Simulation summary

Crystal; Symmetry; Functional; ΔE_f [eV/atom]; experimental value
NdB6; Pm-3m; vdW-DF-cx; -0.49; formation enthalpy = -327 kJ/mol (at 298 K)
SbSeI; Pnma; HSE06, corrected for spin-orbit coupling; -0.33; formation enthalpy = -22.3 kcal/mol (vapour pressure measurement)
orthorhombic Ba₂GdInTe₅; #36; r²SCAN+rVV10, corrected for spin-orbit coupling; -1.56; -
trigonal SrCd₂Sb₂; #164; optB86b-vdW; -0.52; -